DFT results

cubic VMn$_2$Si (space group Fm$\bar{3}$m), under 7.5 GPa pressure by DFT (r2SCAN) -> wavenumber of the lowest-lying optical phonon at the Brillouin zone centre (negative if imaginary) 279.1 cm-1
post-perovskite MgGeO3 (space group Cmcm), +2% biaxial strain in the (010) plane, other dimensions held by DFT-PBEsol -> calculated lowest direct band-gap energy E$_{dir}$ 2.403 eV [experimental value: unstrained MgGeO3 (Pbca): optical gap = 5.68 eV (polycrystal, 295 K, diffuse reflectance)]
trigonal IrPt$_2$Al$_2$ (space group P$\bar{3}$m1), under 10 GPa pressure by DFT (r2SCAN) -> lattice parameter a 4.049 angstrom, unit-cell parameter c 5.090 angstrom, crystal density 14.62 g cm⁻³, average nearest-neighbor distance 2.479 angstrom, minimum first-shell distance around Al 2.472 angstrom, longest Al–neighbour distance in the first coordination sphere 2.948 angstrom
trigonal MgHg$_2$ZnTe$_4$ (space group P3m1), lattice parameters set to CdHg$_2$ZnTe$_4$ values by GW (G0W0@HSE06) -> calculated band gap 0.99 eV
Sc2O3 (space group P-421c) by DFT (r2SCAN) -> static relative permittivity 11.2 [experimental value: Sc2O3 (phase not stated): static permittivity = 14 (single crystal, 298 K, 50 Hz to 50 kHz)]
tetragonal Pd$_4$Au$_4$Ge (space group I4/mmm) by HSE12s -> wavenumber of the lowest-lying optical phonon at the Brillouin zone centre (negative if imaginary) 59.05 cm-1
orthorhombic Ir$_2$PdLi$_3$ (space group Cmmm), lattice parameters set to Ir$_2$PdZn$_3$ values by DFT (r2SCAN) (remark: without LO-TO splitting) -> ω$_{max}$(Γ) 489 cm-1
monoclinic CdAlSiN$_3$ (space group P2$_1$), (100) biaxial strain, ε = +3% by hybrid DFT (HSE06) -> longest Al–neighbour distance in the first coordination sphere 1.954 angstrom, strain perpendicular to the (100) plane -1.875 %
orthorhombic V$_5$Ge (space group Cmmm), under 10 GPa pressure by DFT (r2SCAN) -> longest Ge–neighbour distance in the first coordination sphere 3.087 angstrom, volumetric strain -4.574 %
monoclinic In$_3$GaSe$_3$S (space group Cm), +0.5% axial strain in the [001] direction by PBEsol+D3(BJ) -> calculated lowest direct band-gap energy E$_{dir}$ 0.474 eV
cubic Cs$_2$PdH$_6$ (space group Fm$\bar{3}$m), under 3 GPa pressure by DFT (r2SCAN) (remark: without LO-TO splitting) -> ω$_{max}$(Γ) 1998 cm-1
rhombohedral BaMgCu$_2$ (space group R$\bar{3}$m) by hybrid DFT (HSE06) -> elastic Debye temperature θ$_D$ 198.3 K
trigonal Al$_2$B (space group P$\bar{3}$m1) by HISS (remark: without LO-TO splitting) -> ω$_{max}$(Γ) 1109 cm-1
tetragonal KAlTe$_2$ (space group I$\bar{4}$2d) by DFT (r2SCAN) -> electron effective mass 0.27 m0
tetragonal Y$_2$CuSn (space group P4/mmm), lattice parameters set to Y$_2$AgSn values by DFT-PBEsol (remark: without LO-TO splitting) -> ω$_{max}$(Γ) 186 cm-1
cubic CaMgZnAl (space group F$\bar{4}$3m), under 1.5 GPa pressure by LAK -> D(E) averaged from about 0.2 eV below to about 0.2 eV above E$_F$ 0.264 states/eV per atom, Fermi-surface average of v$_F$ 10.34 10⁵ m/s
trigonal Zr$_2$TaSiC$_4$ (space group P3m1) by rev-vdW-DF2 (remark: doubtful: it includes the strain energy of another functional's geometry) -> E$_f$ -0.11 eV per atom
trigonal Cu$_2$GeSe$_3$ (space group P31m) by DFT (r2SCAN) -> crystal density 5.541 g cm⁻³, average nearest-neighbor distance 2.381 angstrom, lattice parameter a 6.831 angstrom, unit-cell parameter c 6.476 angstrom, minimum distance from Cu to any other atom 2.341 angstrom [experimental value: Cu2GeSe3 (tetragonal): density = 5.63 g/cm³ (calculated from X-ray cell)]
tetragonal ZrAg$_5$ (space group P4/mmm) by DFT (r2SCAN) -> mean atomic volume 18.1 A^3/atom
tetragonal AgCuIn$_4$ (space group P4/mmm) by DFT (r2SCAN) -> mean atomic volume 22.4 A^3/atom
TiMo (space group Fd-3m) by LAK -> calculated band gap 0.00 eV
triclinic MgCd$_3$Hg$_2$Se$_2$Te$_4$ (space group P1) by DFT-PBEsol (remark: doubtful: it relaxed to a cell whose proportions differ from the given one's by over 8%) -> harmonic mean of the directional hole effective masses 0.092 m0, VRH shear modulus G 14.01 GPa, Young's modulus E in the Hill approximation 37.95 GPa, max. Γ phonon freq. (computed cell) 263.2 cm-1, enthalpy of mixing ΔH$_{mix}$ from the Cm end members Cd$_2$HgSeTe$_2$ and Mg$_2$HgSeTe$_2$ -2.791 meV per atom, Hill-averaged Poisson ratio 0.354
rhombohedral LaAlO$_3$ (space group R$\bar{3}$c) by HSE06+BSE -> n$_{BSE}$(589 nm) 2.150 [experimental value: refractive index = 2 (at 1240 nm, spectroscopic ellipsometry)]
Ti3N2 (space group R-3m), on the lattice of Hf3N2 by DFT (r2SCAN) -> calculated band gap 0.00 eV
monoclinic Ga$_2$Al$_4$PNAs$_4$ (space group Cm), +3% shear, axes [001] and [010] by hybrid DFT (HSE06) -> calculated band gap 1.06 eV
tetragonal AlNbO$_4$ (space group I$\bar{4}$m2) by DFT (r2SCAN) (remark: without LO-TO splitting) -> ω$_{max}$(Γ) 711 cm-1
rhombohedral Al$_4$BAs$_3$P$_2$ (space group R3m) by HSE12 -> calculated band gap 1.57 eV
monoclinic HfPt$_2$Ge$_3$ (space group Pm) by DFT (r2SCAN) (remark: doubtful: two programs disagree under PBEsol) -> lattice parameter a 4.574 angstrom, unit-cell parameter c 6.238 angstrom
ZnHgSeTe (space group P3m1), -3% biaxial strain in the (001) plane by DFT (r2SCAN) -> strain perpendicular to the (001) plane 2.094 %
tetragonal Sr$_2$MgO$_2$ClBr (space group I4mm) by MACE-MPA-0 (machine-learned potential) -> E$_f$ -2.65 eV per atom
hexagonal Rb$_2$NaP (space group P6$_3$/mmc), (0001) biaxial strain, ε = -1.5% by rSCAN -> mean atomic volume 33.3 A^3/atom
MgSc3O (space group Pmmm) by DFT (r2SCAN) -> room-temperature resistivity 30.2 micro-ohm cm